DFT-PBEsol gives HfGeSi$_{2}$O$_{8}$ in #119 (biaxial ε$_{∥}$ = -3%, (001) plane) a lattice parameter along the a axis of 6.201 Å, a unit-cell parameter c of 6.146 Å, a calculated density of 6.116 g/cm^3, an average nearest-neighbour interatomic distance of 1.690 Å, a shortest Hf–X distance (X in the first shell) of 1.991 Å and a maximum first-shell bond length around hafnium of 2.292 Å.
Experiment gives YZn (Pm-3m) a Debye temperature of 306.8 K (single crystal, from elastic constants, single-crystal elastic constants). PET-OMAD-S (machine-learned potential) predicts that B2 YZn in Pm-3m has a v$_{L}$ (polycrystal) of 4.118 km/s, an aggregate shear-wave velocity V$_{S}$ of 2.269 km/s and a Θ$_{D}$ (elastic) of 269.4 K.
In the lab, KCl (Fm-3m) shows a = 6.28 Å (298 K, x-ray diffraction) and a density of 1.9865 g/cm³. DFT-PBEsol predicts that KCl has a lattice parameter along the a axis of 6.217 Å, a calculated density of 2.061 g/cm^3 and an average nearest-neighbour interatomic distance of 3.108 Å.
PET-MAD-S 1.6+D3(BJ) (machine-learned potential) gives ordered Cd$_{0.5}$Zn$_{0.5}$F$_{2}$ in #65 (P = 3 GPa) a min. optical phonon freq. at Γ (imag. as negative) of -57.52 cm-1.
DFT-PBEsol gives Pd$_{5}$NiGe$_{3}$ in #38 (biaxial ε$_{∥}$ = -0.8%, (001) plane) a calculated band gap E$_{g}$ of 0.0 eV.
DFT-PBEsol gives MgZnH3F in Amm2 a formation energy from the elements of -0.7 eV/atom.
DFT-PBE gives NiCuAl$_{2}$ in #123 (biaxial ε$_{∥}$ = +1%, (001) plane) an atomic volume of 13 Å³/atom.
GFN1-xTB (tight binding) gives hexagonal GaP (ε_[11$\bar{2}$0] = +0.8%, uniaxial) a strain energy of 0.459 meV atom⁻¹ and a uniaxial stress σ (positive in tension) of 0.821 GPa.
DFT-HSE06 predicts that a freestanding sheet of Sb$_{2}$Te$_{3}$ has a calculated band gap E$_{g}$ of 1.0 eV.
DFT (LDA) gives Ca2PbZrO6 in Fm-3m a calculated lowest direct band-gap energy E$_{dir}$ of 2.811 eV.
DFT-PBEsol gives ordered Sn$_{0.25}$Ge$_{0.75}$O$_{2}$ in #3 an atomic volume of 10 Å³/atom.
As measured, MgSe (Fm-3m) has a formation enthalpy of -272 kJ/mol (NaCl type (B1), 298 K). PET-MAD-S 1.6 (machine-learned potential) gives rock-salt MgSe a formation energy from the elements of -1.5 eV/atom.
DFT (LDA) predicts that NbCo in #221 (remark: doubtful) has an atomic volume of 13 Å³/atom.
SevenNet-0 (machine-learned potential) gives AuSn$_{2}$ in #225 (with the lattice vectors of AuGa$_{2}$) (remark: without LO-TO splitting) a top zone-centre optical mode of 191 cm-1.
In experiments on PbTe (Fm-3m), the band gap is 0.29 eV (cubic, 300 K). DFT-PBEsol predicts that rock-salt PbTe in Fm-3m has a calculated band gap E$_{g}$ of 0.7 eV.
SevenNet-0 (machine-learned potential) predicts that ordered TaAs$_{0.5}$P$_{0.5}$ in #187 (+3% [11$\bar{2}$0] uniaxial strain, lateral dimensions fixed) has a strain energy of 10.20 meV atom⁻¹ and a uniaxial stress σ (positive in tension) of 6.241 GPa.
DFT (LDA) gives CrPtAs in #189 a highest spin magnetic moment among all atomic sites of 3.362 μ_B.
DFT-r2SCAN predicts that V12AlSn3 in Pmmm (+1.5% biaxial strain in the (100) plane) has a maximum first-shell bond length around aluminum of 2.738 Å and a perpendicular strain ε$_{⊥}$ along the (100) normal of -1.719 %.
DFT-PBE gives TlAlSb2 in P-4m2 (on the lattice of InAlSb2) a Voigt–Reuss–Hill shear modulus of 19.57 GPa, a Young's modulus (Voigt–Reuss–Hill average) of 51.32 GPa, a C11 of 74.74 GPa, a C12 of 26.78 GPa, a C13 of 36.11 GPa and a C33 of 60.75 GPa.
DFT (LDA) gives NbSnSi4Ge6 in C222 a formation energy from the elements of 0.2 eV/atom.
DFT-PBE predicts that a freestanding sheet of InOCl has a calculated band gap E$_{g}$ of 2.8 eV.
DFT-PBE predicts that a freestanding sheet of SnSe (in-plane strain: +1.5%, biaxial) has an average nearest-neighbour interatomic distance of 2.718 Å, a thickness excluding van der Waals radii of 2.743 Å, a shortest Sn–X distance (X in the first shell) of 2.718 Å and a maximum first-shell bond length around tin of 3.334 Å.
DFT-r2SCAN gives cubic perovskite KGeI$_{3}$ an atomic volume of 40 Å³/atom.
DFT (LDA) gives a freestanding sheet of MoReS$_{3}$Se (ε$_{xx}$ = +1.5%, other strain components zero, x ∥ shortest lattice vector) an electronic density of states near the Fermi level (within about 0.2 eV) of 0.510 states/eV per atom.
In the lab, CuGaO2 (R-3m) shows a density of 6.034 g/cm³ (X-ray). r2SCAN+D3(BJ) gives CuGaO$_{2}$ in #107 a lattice parameter along the a axis of 3.813 Å, a unit-cell parameter c of 6.953 Å, a calculated density of 5.430 g/cm^3, an average nearest-neighbour interatomic distance of 1.971 Å, a shortest Cu–X distance (X in the first shell) of 1.963 Å and a maximum first-shell bond length around copper of 1.963 Å.
DFT-r2SCAN predicts that ZnScAlO4 in Imma (on the lattice of ZnGaAlO4) has a bulk modulus B$_{0}$ of 248 GPa.
DFT-PBE predicts that CaMgTa$_{2}$N$_{4}$ in #119 (-2.25% biaxial strain in (001), no Poisson relaxation) (remark: doubtful) has a strain energy of 23.44 meV atom⁻¹.
DFT-r2SCAN predicts that a sheet of SnScSbSe4 (remark: doubtful) has an E$_{vac}$ − E$_{VBM}$ of 5.1 eV.
PBE0 gives PbTiO$_{3}$ in #38 (+2% biaxial strain in (001), no Poisson relaxation) a calculated band gap E$_{g}$ of 4.3 eV.
DFT-HSE06 gives Mg2PCl in P-6m2 a calculated band gap E$_{g}$ of 2.0 eV.
DFT-PBEsol gives BaSrTi2O6 in Amm2 (+1% uniaxial strain along [100]) a lattice parameter along the a axis of 7.923 Å, a length of lattice vector b of 5.571 Å, a unit-cell parameter c of 5.582 Å, a calculated density of 5.616 g/cm^3, an average nearest-neighbour interatomic distance of 2.070 Å and a shortest Ba–X distance (X in the first shell) of 2.745 Å.
DFT-r2SCAN predicts that NaCl-type CsI has a hole effective mass (harmonic mean over directions) of 1.335 m₀.